Simulation summary

formula, space group, system, method, remark, calculated energy band gap [eV], observed
Po3Bi2, "R-3m, #166", "ultrathin sheet, 2-layer", HSE06+D3(BJ), -, 0.4, -
hexagonal BN, -, "ultrathin sheet, layer number N = 1", HSE06, -, 5.6, "BN (hexagonal, P63/mmc): band gap 5.9 eV (monolayer, 298 K, approximate value)"
CuRb5Sb2, "R-3m, #166", -, HSE06, -, 1.2, -
Al2BAs3, "I-4m2, #119", "(100) face, 3.8 Å slab", LDA, -, 1.1, -
HgCd2SSe2, "I-4m2, #119", -, SCAN, -, 0.3, -
Cu3Ca2O5, "Cmmm, #65", -, WC, -, 0.0, -
AgNiS2, P63/mmc, "(11-20) surface, 5.0 Å film", HSE06, -, 0.0, -
AlCs2HF4, "P4/mmm, #123", -, HSE06, -, 5.5, -
1T-PdSe2, "P-3m1, #164", "(11-20) face, 5.6 Å slab", HSE06, -, 0.0, "bulk PdSe2 (layered pentagonal, Pbca): band gap 0.5 eV (optical transmission and reflection)"
Zr8La, "I4/mmm, #139", "(001) face, 9.0 Å slab", PBEsol, -, 0.0, -
Ge5Se5S, "Cm, #8", -, HSE06, -, 0.0, -
Cd2SeTe, "I-42d, #122", "(110) face, 6.7 Å slab", HSEsol, -, 2.2, -
Co3Si, "Pm-3m, #221", "(311) face, 10.4 Å slab", r2SCAN, -, 0.0, "bulk Co3Si (phase not stated): band gap 0 eV (metallic, no gap)"
AuNb8, "I4/mmm, #139", "(110) face, 20.5 Å slab", HSE06, -, 0.0, -
Cd3Zn5S2Se4Te2, "Cm, #8", -, B3LYP, -, 1.7, -
Hf4TeSe3, "C2, #5", -, N12-SX, -, 0.0, -
Pt3Mg4, "R-3m, #166", "(0001) face, 21.2 Å slab", HSE06, -, 0.0, -
β-PbO2, P42/mnm, "(110) surface, 10.6 Å film", HSE06, -, 0.7, "bulk PbO2 (β, P42/mnm): optical gap 1.7 eV"
MgSO4, "I-4, #82", "(100) face, 10.4 Å slab", MS-PBEl, -, 5.6, -
W2S3Te, C2/m, -, HSE06+D3(BJ), -, 1.2, -
Ge, "R-3m, #166", -, MN15-L, -, 0.0, -
ZrHf2Sc8, "P-1, #2", "(001) face, 13.7 Å slab", HSE06, -, 0.0, -
TlPO3, "P21/c, #14", "(001) face, 12.1 Å slab", HSE12s, -, 5.3, -
Bi2AgPt, "P-3m1, #164", "(11-20) face, 8.9 Å slab", v2-sregTM, -, 0.0, -
Cu4Co, -, "(0001) thin film, slab thickness ca. 10 Å, Miller indices {111} in the underlying cubic lattice, Ag substitution at the outermost Cu positions", LDA (VWN), -, 0.0, -
RhPbBaGe2, "Fmm2, #42", -, LDA (VWN), -, 0.0, -
PbYb, "P4/mmm, #123", "(101) face, 5.5 Å slab", r²SCAN+D3(BJ), 4f levels left out, 0.0, -
IrW2Ta2, "I4/mmm, #139", -, HSE06, -, 0.0, -
Rh2WO6, P42/mnm, "(001) surface, 18.0 Å film", r2SCAN, doubtful: the gap is so narrow that the bands may be crossed or inverted, 0.1, -
RuCo2Pt2Al5, Amm2, -, HSE06, -, 0.0, -
Ir4RuY5, "P4/mmm, #123", "(110) face, 7.2 Å slab", HSE12s, -, 0.0, -
ZnCd3Ge2Pb2As8, "C2, #5", -, PBEsol, -, 0.0, -